First-principles data

Task: estimate the HSE06 result for the SrAgZnSi2(100) surface (I-4m2, no. 119) (t_film = 4.3 Å).
Answer: calculated bandgap 0.00 eV

Q: What does HSE06 give for the V3Mo(110) surface (Cmcm, no. 63) (t_film = 4.9 Å)?
A: The calculated bandgap is 0.00 eV.

Q: What does HSE06 give for the (101) surface of RuRh2Ga3 (P4/mmm) (8.5 Å film)?
A: The calculated bandgap is 0.00 eV.

Task: estimate the PBEsol result for the La3P2S(11-20) surface (P-3m1, no. 164) (t_film = 4.2 Å).
Answer: calculated bandgap 0.00 eV

Task: estimate the HSE06 result for GaAl3Sb2As2 (Amm2, no. 38).
Answer: calculated bandgap 1.13 eV

Task: estimate the HSE06 result for the Ir8Cu(100) surface (I4/mmm, no. 139) (t_film = 16.2 Å).
Answer: calculated bandgap 0.00 eV

Task: estimate the HSE06 result for the Mg2CdZn2Se5(100) surface (I-4m2, no. 119) (t_film = 4.1 Å).
Answer: calculated bandgap 3.20 eV

Task: estimate the HSE06 result for Ag3InGa2Se6 (C2/m, no. 12).
Answer: calculated bandgap 0.00 eV

Q: What does optB86b-vdW give for YScAu2Ga2 (P-3m1, no. 164)?
A: The calculated bandgap is 0.00 eV.

Task: estimate the HSE06 result for Cs2BaZn2S4 (C2/m, no. 12).
Answer: calculated bandgap 3.16 eV

Task: estimate the r2SCAN+rVV10 result for MgZr2ScRu2 (I4mm, no. 107).
Answer: calculated bandgap 0.00 eV

Q: What does r2SCAN give for Hf2WTiC4 (R3m, no. 160)?
A: The calculated bandgap is 0.00 eV.

Q: What does PBEsol+D3(BJ) give for KBr3 (R-3m, no. 166)?
A: The calculated bandgap is 1.82 eV.

Q: What does HSE06 give for CsFeI2Br (C2/m)?
A: The calculated bandgap is 2.52 eV.

Q: What does HSE06 give for LaS2 (Immm)?
A: The calculated bandgap is 2.48 eV.

Q: What does HSE06 give for the Ca2Mg3Zn(10-10) surface (P6_3/mmc, no. 194) (t_film = 15.9 Å)?
A: The calculated bandgap is 0.00 eV.

Task: estimate the HSE06 result for BaCaPb (P4/nmm, no. 129).
Answer: calculated bandgap 0.63 eV

Task: estimate the rev-vdW-DF2 result for the (10-10) surface of Pd6Ge2As (P-62m) (5.9 Å film).
Answer: calculated bandgap 0.00 eV

Q: What does PBEsol give for the AuCuSn3(100) surface (P-1, no. 2) (t_film = 7.7 Å)?
A: The calculated bandgap is 0.00 eV.

Task: estimate the HSE06 result for a (100)-oriented film of BaCdBiF (thickness: approx. 9 Å, indexing: ordered cell, substitution: P for outermost Bi).
Answer: calculated bandgap 0.94 eV

Q: What does BLYP give for WRu2Zn (Fm-3m, no. 225)?
A: The calculated bandgap is 0.00 eV.

Q: What does M08-HX give for CaTi2O5 (P-1, no. 2)?
A: The calculated bandgap is 7.84 eV.

Q: What does HSE12s give for TaGe (F-43m, no. 216)?
A: The calculated bandgap is 0.00 eV.

Q: What does LDA give for Cd5SeTe4 (I-4m2, no. 119)?
A: The calculated bandgap is 0.35 eV.
Experimentally, Cd5SeTe4 (alloy, F-43m) has a band gap of 1.43 eV (photoluminescence).